First-principles data

r²SCAN run on Hg2GeSe4 (C2) finished: lattice constant a = 8.152 Å, lattice constant b = 11.48 Å, lattice constant c = 5.763 Å, density = 6.874 g/cm³, mean distance to the nearest neighbour = 2.471 Å, mean distance from Ge to its 4 nearest neighbours = 2.381 Å; vs lab value: Hg2GeSe4 (low-temperature tetragonal, I-4): density = 7.223 g/cm³ (298 K, calculated from lattice parameters, X-ray)
r2SCAN+rVV10 run on C (Fmmm) finished: lattice constant a = 2.455 Å, lattice constant b = 4.252 Å, lattice constant c = 6.747 Å, density = 2.265 g/cm³, mean distance to the nearest neighbour = 1.417 Å, mean spacing of the layers = 3.374 Å; vs lab value: a = 2.456, b = 4.254, c = 6.696 Å (diffraction, on the paper's own axes); C (lonsdaleite (hexagonal diamond), P63/mmc): density = 3.51 g/cm³ (calculated density)
r²SCAN run on NbSiAs (P4/nmm), Zr atom occupying a Nb lattice site (ZrNb), 1-in-8 replacement finished: lattice constant a = 3.513 Å, lattice constant c = 7.977 Å, mean distance from the doped site to its 9 nearest neighbours = 2.743 Å, change in volume per atom = 1.373 %
GGA-PBE run on LuIn₂GaO₆ (R3), F atom occupying an O lattice site (FO) (site 1 of 2), 1-in-24 replacement finished: lattice constant a = 5.490 Å, lattice constant c = 14.66 Å, mean distance from the doped site to its 4 nearest neighbours = 2.350 Å, change in volume per atom = 1.548 %
GGA-PBE run on In2PSb (P3m1), Ge substituting for Sb, 1 in 9 finished: lattice constant a = 4.401 Å, lattice constant c = 7.342 Å, mean distance from the doped site to its 4 nearest neighbours = 2.637 Å, change in volume per atom = -1.348 %
GGA-PBEsol run on NbRuCoAl (P4mm) finished: lattice constant a = 3.060 Å, lattice constant c = 5.809 Å, density = 8.545 g/cm³, mean distance to the nearest neighbour = 2.583 Å, shortest distance between two atoms = 2.571 Å
PBE+D3(BJ) run on tetradymite-type Sb₂SeTe₂, I atom occupying a Se lattice site (ISe), 14.3% I-doped finished: lattice constant a = 4.226 Å, lattice constant c = 29.53 Å, mean distance from the doped site to its 6 nearest neighbours = 3.228 Å, change in volume per atom = 2.611 %
GGA-PBEsol run on Cd₃ZnS₃Se (Ima2) finished: lattice constant a = 8.142 Å, lattice constant b = 8.176 Å, lattice constant c = 11.54 Å
GGA-PBEsol run on rocksalt LiH, Mg atom occupying a Li lattice site (MgLi), 1-in-27 replacement finished: lattice constant a = 4.006 Å, mean distance from the doped site to its 6 nearest neighbours = 1.970 Å, change in volume per atom = 1.643 %
GGA-PBEsol run on AlInO₃ (R3c) finished: lattice constant a = 5.144 Å, lattice constant c = 13.33 Å, density = 6.189 g/cm³, mean distance to the nearest neighbour = 1.933 Å, mean distance from Al to its 6 nearest neighbours = 1.939 Å
GGA-PBEsol run on HfZr3O8 (Pmm2) finished: lattice constant a = 3.575 Å, lattice constant b = 7.149 Å, lattice constant c = 5.159 Å
GGA-PBEsol run on PbSi₂C₃ (P6₃mc) finished: lattice constant a = 3.277 Å, lattice constant c = 16.39 Å
LDA run on Li₆VBr₈ (I4/mmm), Se atom occupying a Br lattice site (Se_Br) (6-fold site), 1-in-16 replacement finished: lattice constant a = 7.520 Å, lattice constant c = 10.69 Å, mean distance from the doped site to its 6 nearest neighbours = 2.481 Å, change in volume per atom = 0.858 %
rev-vdW-DF2 run on TiTe2 (R3m) finished: lattice constant a = 3.741 Å, lattice constant c = 20.07 Å, density = 6.206 g/cm³, mean distance to the nearest neighbour = 2.787 Å, mean spacing of the layers = 6.689 Å; vs lab value: TiTe2 (P-3m1): density = 6.24 g/cm³
r²SCAN run on Ga₂PAs (Cm), S atom occupying a P lattice site (SP) (site 2 of 2), 12.5% S-doped finished: lattice constant a = 13.06 Å, lattice constant b = 3.947 Å, lattice constant c = 6.826 Å, mean distance from the doped site to its 4 nearest neighbours = 2.462 Å, change in volume per atom = 0.972 %
GGA-PBEsol run on 6H-RbMgF₃ finished: lattice constant a = 5.828 Å, lattice constant c = 14.22 Å; vs lab value: a = 5.837, c = 14.209 Å (6-layer polytype, single crystal, 301 K, single-crystal X-ray diffraction)
r²SCAN run on ZrN (P6₃/mmc) finished: lattice constant a = 3.186 Å, lattice constant c = 5.492 Å
GGA-PBE run on HfGeO₄ (Cmmm) finished: lattice constant a = 6.564 Å, lattice constant b = 6.700 Å, lattice constant c = 3.073 Å
GGA-PBEsol run on HfZrP₂I₂, free-standing 2D crystal finished: lattice constant a = 3.872 Å, lattice constant b = 6.840 Å, mean distance to the nearest neighbour = 2.662 Å, height between the outermost atoms = 3.478 Å, mean distance from I to its 3 nearest neighbours = 3.030 Å
r²SCAN run on Si₄CGe₃ (R3m), Al atom occupying a Si lattice site (AlSi) (site 1 of 4), 25% Al-doped finished: lattice constant a = 3.672 Å, lattice constant c = 38.38 Å, mean distance from the doped site to its 4 nearest neighbours = 2.452 Å, change in volume per atom = 1.000 %
GGA-PBEsol run on W₂MoSi₆ (C222) finished: lattice constant a = 4.579 Å, lattice constant b = 7.939 Å, lattice constant c = 6.601 Å
GGA-PBE run on CdZn₃Se₄ (P4̄3m) finished: lattice constant a = 5.853 Å, density = 5.171 g/cm³, mean distance to the nearest neighbour = 2.518 Å, mean distance from Zn to its 4 nearest neighbours = 2.499 Å
GGA-PBEsol run on InGaAl2Sb4 (P1), Pb substituting for In, 1 in 4 finished: lattice constant a = 4.413 Å, lattice constant b = 7.680 Å, lattice constant c = 7.683 Å, mean distance from the doped site to its 4 nearest neighbours = 2.929 Å, change in volume per atom = 1.224 %
GGA-PBE run on KYC₄ (C2/m) finished: lattice constant a = 8.305 Å, lattice constant b = 3.847 Å, lattice constant c = 7.590 Å, density = 2.662 g/cm³, mean distance to the nearest neighbour = 1.764 Å, β of the conventional cell = 115.1 °
PBE+D3(BJ) run on α-GaGeTe finished: lattice constant a = 4.070 Å, lattice constant c = 34.60 Å; vs lab value: a = 4.05, c = 34.65 Å (rhombohedral)
GGA-PBEsol run on CoNiSi4 (Pmmn), Al substituting for Si (10-fold site), 1 in 16 finished: lattice constant a = 3.789 Å, lattice constant b = 5.360 Å, lattice constant c = 7.542 Å, mean distance from the doped site to its 10 nearest neighbours = 2.545 Å, change in volume per atom = 0.942 %
r2SCAN+D3(BJ) run on Sn₄SSe₇ (Pm), P atom occupying a Se lattice site (PSe) (site 4 of 7), 1-in-14 replacement finished: lattice constant a = 6.624 Å, lattice constant b = 3.832 Å, lattice constant c = 11.89 Å, mean distance from the doped site to its 3 nearest neighbours = 2.589 Å, change in volume per atom = -2.864 %
LDA run on GaAlP2 (P1), In substituting for Ga (site 1 of 4), 1 in 8 finished: lattice constant a = 3.857 Å, lattice constant b = 8.602 Å, lattice constant c = 10.19 Å, mean distance from the doped site to its 4 nearest neighbours = 2.486 Å, change in volume per atom = 1.492 %
LDA run on Hf₂Ru₂AsP (P6̄) finished: lattice constant a = 6.375 Å, lattice constant c = 7.667 Å
GGA-PBEsol run on WMoSi₄ (C2/m) finished: lattice constant a = 8.450 Å, lattice constant b = 3.198 Å, lattice constant c = 6.396 Å, density = 8.139 g/cm³, mean distance to the nearest neighbour = 2.592 Å, β of the conventional cell = 112.2 °
PBE+D3(BJ) run on WMoSe₄ (P6̄m2) finished: lattice constant a = 3.279 Å, lattice constant c = 12.76 Å
GGA-PBEsol run on In₂GaAs₃ (I4̄m2) finished: lattice constant a = 4.206 Å, lattice constant c = 17.87 Å, density = 5.509 g/cm³, mean distance to the nearest neighbour = 2.557 Å, shortest distance between two atoms = 2.500 Å